DFT results

Co3Si (space group Pm-3m), spins alternating (111) planes; PBEsol; density of states within about 0.4 eV of the Fermi energy: 1.533 states/eV per atom; largest atomic spin magnetic moment: 0.000 μB; relative energy (reference: run with ferromagnetic initial moments): 4.69 meV per Co atom
CoI3 (space group C2/m); rev-vdW-DF2 (remark: doubtful); electron effective mass m*: 1.11 m_0
Ge₃Si₃C₄ (space group Imm2); OFR2; density of states within about 0.2 eV of the Fermi energy: 0.126 states/eV per atom
BaSr₃O₃ (space group Ima2); HSE06; calculated bandgap: 0.73 eV
D023 MnPd₃ (space group I4/mmm); r²SCAN; mean atomic volume: 15.0 Å³/atom [expt.: volume = 14.83 Å³/atom (diffraction)]
Pb₄H₆Cl₁₀Si₄ (space group P1̄), at 4.5 GPa; HSEsol; calculated bandgap: 2.60 eV
ScCr2AlO6 (space group R3); CHGNet 0.3.0 (machine-learned potential); frequency of the lowest Γ-point optical mode (negative values denote imaginary frequencies): 182.5 cm^-1
U₃ReO₁₂ (space group Im3̄m); TM; net magnetic moment μ: 0.06 Bohr magnetons per atom
Co₂PdPt₄ (space group I4mm), on the lattice of Co2PdNi4; HSE06; density of states within about 0.2 eV of the Fermi energy: 0.505 states/eV per atom; spin polarization ratio near the Fermi energy: -44.78 %; largest atomic spin magnetic moment: 2.189 μB
La4Si2O (space group I4/mmm); PBEsol; enthalpy of formation: -1.21 eV atom⁻¹
HfZr₂PtS₈ (space group P2/m); HSE06+D3(BJ); calculated bandgap: 1.79 eV
Hf4RuN4 (space group I4/m); MACE-MPA-0 (machine-learned potential); enthalpy of formation: -1.40 eV atom⁻¹
CaBi₂SiO₆ (space group R3); LMBJ (remark: doubtful); hole effective mass mh* harmonically averaged over directions: 2.186 m_0
B2Al2NP3 (space group P3m1); PBEsol; density of states within about 0.2 eV of the Fermi energy: 0.140 states/eV per atom; G_VRH: 70.85 GPa; Young's modulus (Voigt–Reuss–Hill average): 178.4 GPa; single-crystal elastic constant C11: 205.3 GPa; single-crystal elastic constant C12: 49.20 GPa; single-crystal elastic constant C13: 75.22 GPa
Sc₂BiSbTe₆ (space group Cm); PET-OMat-S+D3(BJ) (machine-learned potential); G_VRH: 24.31 GPa; Young's modulus (Voigt–Reuss–Hill average): 60.87 GPa; Poisson's ratio (Voigt–Reuss–Hill average): 0.252
Ga₄TeS₃ (space group Pm), P1 order with 39% unlike pairs; N12 (remark: doubtful: it includes the strain energy of another functional's geometry); enthalpy of formation: -0.50 eV atom⁻¹
Co6PdGe4 (space group P3m1); PBEsol; density of states within about 0.4 eV of the Fermi energy: 1.059 states/eV per atom; spin polarization ratio near the Fermi energy: -34.18 %; G_VRH: 45.91 GPa; Young's modulus (Voigt–Reuss–Hill average): 126.7 GPa; single-crystal elastic constant C11: 281.5 GPa; single-crystal elastic constant C12: 183.1 GPa
Bi3SbSe3 (space group P21/m); r²SCAN; hole effective mass mh* harmonically averaged over directions: 0.192 m_0
Mn₂Ga₂Si (space group P3̄m1), spins ferromagnetic; PBEsol; density of states within about 0.4 eV of the Fermi energy: 0.622 states/eV per atom; spin polarization ratio near the Fermi energy: 11.39 %; largest atomic spin magnetic moment: 1.739 μB
wurtzite ZnTe (space group P63mc), -1.5% biaxial strain in the (11-20) plane; Stillinger-Weber (force field); mean atomic volume: 27.9 Å³/atom [expt.: unstrained ZnTe (P63mc): volume = 27.59 Å³/atom (diffraction)]
TaWN₂ (space group P6̄m2), -3.6% biaxial strain in the (0001) plane, other dimensions held; r²SCAN; density of states within about 0.2 eV of the Fermi energy: 0.353 states/eV per atom; average vF: 6.282 10⁵ m/s; elastic strain energy: 82.12 meV atom⁻¹; mean in-plane stress σ∥ (positive = tensile): -37.80 GPa
HfTaNbN3 (space group P3m1), on the lattice of VTaNbN3; PBEsol; density of states within about 0.2 eV of the Fermi energy: 0.350 states/eV per atom
Au₂Se (space group Pn3̄m); PBEsol; calculated direct gap Eg,dir: 1.750 eV
Ca2ScNbO6 (space group Fm-3m); SevenNet-0 (machine-learned potential); enthalpy of formation: -3.00 eV atom⁻¹
Ni₅Si (space group P6̄2m); MACE-MPA-0 (machine-learned potential); frequency of the lowest Γ-point optical mode (negative values denote imaginary frequencies): 132.2 cm^-1
Hf₃ZrNi₄Ga₂Sb₂ (space group C2), -2.4% uniaxial strain along [001]; HSE06; calculated direct gap Eg,dir: 0.552 eV; elastic strain energy: 7.845 meV atom⁻¹; stress along the uniaxial loading direction (positive for tension): -5.934 GPa
NbO₂ (space group I4₁/amd), +3% biaxial strain in the (001) plane, other dimensions held; LAK; density of states within about 0.2 eV of the Fermi energy: 0.312 states/eV per atom
Mg₆SiGe₃ (space group Imma); r²SCAN; enthalpy of formation: -0.13 eV atom⁻¹
CoPtRh₃Al₃ (space group P4mm); LDA; enthalpy of formation: -0.69 eV atom⁻¹
TlHBr₂ (space group I4/mcm), +1.5% shear strain between [110] and [001]; PBEsol; electron effective mass m*: 0.27 m_0
Mg3Hg4Se7 (space group R3m); HSE06; electron effective mass m*: 0.07 m_0
MgZn₄O₅ (space group Immm), -1% biaxial strain in the (001) plane; rigid-ion Morse (force field); mean atomic volume: 9.0 Å³/atom